With r2SCAN meta-GGA, we obtain for tetragonal BaCuSn [No. 129] a lattice constant a of 4.750 Å, a lattice constant c of 7.687 Å, a density of 6.120 g/cm³, a mean distance to the nearest neighbour of 2.938 Å and a shortest distance between two atoms of 2.714 Å.
With r2SCAN+D3(BJ), we obtain for As substituting for S (site 3 of 3) in Hf2PtS6 [P-3m1] (1 in 24) a lattice constant a of 3.601 Å, a lattice constant c of 16.74 Å, a mean distance from the doped site to its 3 nearest neighbours of 2.638 Å and a change in volume per atom of -1.133 %.
With r2SCAN meta-GGA, we obtain for hexagonal AsFrZn [No. 187] a lattice constant a of 4.262 Å and a lattice constant c of 6.053 Å.
Calculations on V substituting for Zn in ilmenite-type ZnSnO3 [R-3] (12.5% V) with r2SCAN meta-GGA yield a lattice constant a of 5.305 Å, a lattice constant c of 14.09 Å, a mean distance from the doped site to its 6 nearest neighbours of 2.131 Å and a change in volume per atom of 0.438 %.
Calculations on orthorhombic SbSeTi [No. 71] with r2SCAN meta-GGA yield a lattice constant a of 3.636 Å, a lattice constant b of 5.594 Å, a lattice constant c of 12.50 Å, a density of 6.493 g/cm³, a mean distance to the nearest neighbour of 2.646 Å and a mean distance from Se to its 4 nearest neighbours of 2.768 Å.
With r2SCAN meta-GGA, we obtain for Bi on the Sn site (BiSn) in Heusler Co2MnSn (substitution level 1/8) a lattice constant a of 5.970 Å, a mean distance from the doped site to its 8 nearest neighbours of 2.608 Å and a change in volume per atom of 0.958 %.
With r2SCAN meta-GGA, we obtain for orthorhombic Hf2MoSi2Ta [No. 26] a lattice constant a of 3.532 Å, a lattice constant b of 8.304 Å, a lattice constant c of 6.934 Å, a density of 11.27 g/cm³, a mean distance to the nearest neighbour of 2.607 Å and a shortest distance between two atoms of 2.529 Å.
With r2SCAN meta-GGA, we obtain for Se substituting for N (next to 1 Ga and 3 In) in InGaN2 [R3m] (1 in 14) a lattice constant a of 3.418 Å, a lattice constant c of 16.95 Å, a mean distance from the doped site to its 4 nearest neighbours of 2.476 Å and a change in volume per atom of 5.744 %.
With HSE06 hybrid DFT, we obtain for α-lithia a lattice constant a of 4.572 Å. Measurements on it find a = 4.619 Å (antifluorite).
Calculations on a slab cut parallel to the (10-10) plane of Sb2TeY3 (roughly 11 Å in thickness, corresponding to a {211} face of the cubic parent) with DFT (PBEsol) yield a lattice constant a of 4.324 Å, a lattice constant b of 10.57 Å, a mean distance to the nearest neighbour of 2.960 Å and a height between the outermost atoms of 10.14 Å.
With r2SCAN meta-GGA, we obtain for MnCo5Al4 [P4/mmm] a lattice constant a of 2.845 Å and a lattice constant c of 14.12 Å.
With r2SCAN meta-GGA, we obtain for Ba on the Sr site (BaSr) in cubic AgPd4Sr [No. 216] (substitution level 1/4) a lattice constant a of 7.652 Å, a mean distance from the doped site to its 16 nearest neighbours of 3.248 Å and a change in volume per atom of 1.317 %.
Calculations on Cr substituting for W in ZnWF6 [R-3] (1 in 4) with r2SCAN meta-GGA yield a lattice constant a of 5.066 Å, a lattice constant c of 13.95 Å, a mean distance from the doped site to its 6 nearest neighbours of 1.930 Å and a change in volume per atom of 0.252 %.
Calculations on Sb on the Al site (SbAl) (site 1 of 2) in D022 tantalum trialuminide [No. 139] (substitution level 1/27) with r2SCAN meta-GGA yield a lattice constant a of 3.855 Å, a lattice constant c of 8.543 Å, a mean distance from the doped site to its 12 nearest neighbours of 2.875 Å and a change in volume per atom of 1.482 %.
Calculations on Fe on the Mn site (FeMn) in tetragonal Al13Mn4Si4 [No. 119] (substitution level 1/8) with r2SCAN meta-GGA (remark: doubtful: the cells may be in different spin or electronic states, so their differences needn't come from the stated change) yield a lattice constant a of 7.594 Å, a lattice constant c of 10.74 Å and a change in volume per atom of 0.428 %.
Calculations on Pt on the Pd site (PtPd) (site 4 of 5) in tetragonal FePd14Ta [No. 123] (substitution level 1/28) with r2SCAN meta-GGA yield a lattice constant a of 5.561 Å, a lattice constant c of 7.717 Å, a mean distance from the doped site to its 12 nearest neighbours of 2.736 Å and a change in volume per atom of 0.079 %.
With r2SCAN meta-GGA, we obtain for MnPdP [P4/nmm] a lattice constant a of 3.674 Å, a lattice constant c of 5.919 Å, a density of 7.994 g/cm³, a mean distance to the nearest neighbour of 2.301 Å and a shortest distance between two atoms of 2.290 Å.
With r2SCAN+D3(BJ), we obtain for Nb on the Hf site (NbHf) (site 1 of 2) in trigonal Hf4S10Zr [No. 164] (substitution level 1/12) a lattice constant a of 3.625 Å, a lattice constant c of 29.33 Å, a mean distance from the doped site to its 6 nearest neighbours of 2.511 Å and a change in volume per atom of -0.768 %.
Calculations on orthorhombic Ca3In3Mg2 [No. 71] with r2SCAN meta-GGA yield a lattice constant a of 4.730 Å, a lattice constant b of 4.959 Å, a lattice constant c of 18.02 Å, a density of 4.034 g/cm³, a mean distance to the nearest neighbour of 3.155 Å and a shortest distance between two atoms of 3.004 Å.
With DFT (PBEsol), we obtain for Hf on the Np site (HfNp) in fcc neptunium dihydride (substitution level 1/16) (remark: not the ground state) a lattice constant a of 5.114 Å, a mean distance from the doped site to its 8 nearest neighbours of 2.044 Å and a change in volume per atom of -1.914 %.
Calculations on orthorhombic Ge2SiTi5 [No. 69] with r2SCAN meta-GGA yield a lattice constant a of 9.350 Å, a lattice constant b of 9.350 Å and a lattice constant c of 11.58 Å.
With r2SCAN meta-GGA, we obtain for α-lithium iridate [No. 12] a lattice constant a of 5.273 Å, a lattice constant b of 8.406 Å, a lattice constant c of 5.161 Å, a density of 7.871 g/cm³, a mean distance to the nearest neighbour of 2.003 Å and a β of the conventional cell of 110.4 °. In the lab, it shows a = 5.17, b = 8.937, c = 5.123 Å (powder XRD, on the paper's own axes).
With r2SCAN meta-GGA, we obtain for tetragonal Cd2InLiTe4 [No. 121] a lattice constant a of 6.556 Å and a lattice constant c of 12.79 Å.
With HSE06+D3, we obtain for monoclinic RuSe2 (ruthenium diselenide) [No. 12] a lattice constant a of 12.73 Å, a lattice constant b of 3.554 Å, a lattice constant c of 5.661 Å, a density of 7.154 g/cm³, a mean distance to the nearest neighbour of 2.388 Å and a β of the conventional cell of 110.2 °. In the lab, RuSe2 (pyrite, Pa-3) shows a density of 8.25 g/cm³.
Calculations on tetragonal AgCoZr4 [No. 124] with r2SCAN meta-GGA yield a lattice constant a of 6.619 Å and a lattice constant c of 5.445 Å.
Calculations on Sc on the Hf site (ScHf) in tetragonal CuHf2Pd [No. 123] (substitution level 1/16) with r2SCAN meta-GGA yield a lattice constant a of 3.266 Å, a lattice constant c of 6.512 Å, a mean distance from the doped site to its 14 nearest neighbours of 3.025 Å and a change in volume per atom of 0.041 %.
With r2SCAN+D3(BJ), we obtain for monoclinic AsCuF5 [No. 15] (remark: not the ground state) a lattice constant a of 6.803 Å, a lattice constant b of 7.783 Å and a lattice constant c of 7.116 Å.
With r2SCAN meta-GGA, we obtain for orthorhombic AlNiRhY2 [No. 44] a lattice constant a of 4.149 Å, a lattice constant b of 8.398 Å, a lattice constant c of 5.564 Å, a density of 6.277 g/cm³, a mean distance to the nearest neighbour of 2.659 Å and a shortest distance between two atoms of 2.489 Å.
With r2SCAN meta-GGA, we obtain for Ga substituting for Si in Cu7Si [Fm-3m] (1 in 4) a lattice constant a of 7.183 Å, a mean distance from the doped site to its 12 nearest neighbours of 2.569 Å and a change in volume per atom of 0.678 %.
Calculations on TlTaF6 [R-3] with DFT (PBEsol) yield a lattice constant a of 6.169 Å and a lattice constant c of 16.71 Å.
Calculations on Al substituting for Sn in La2Pt3Sn [P63/mmc] (1 in 6) with r2SCAN meta-GGA yield a lattice constant a of 4.523 Å, a lattice constant c of 16.34 Å, a mean distance from the doped site to its 3 nearest neighbours of 2.435 Å and a change in volume per atom of -0.703 %.
With r2SCAN meta-GGA, we obtain for Li on the Mg site (LiMg) in tetragonal B2Co2Mg [No. 139] (substitution level 1/5) a lattice constant a of 3.428 Å, a lattice constant c of 8.108 Å, a mean distance from the doped site to its 16 nearest neighbours of 2.626 Å and a change in volume per atom of -0.832 %.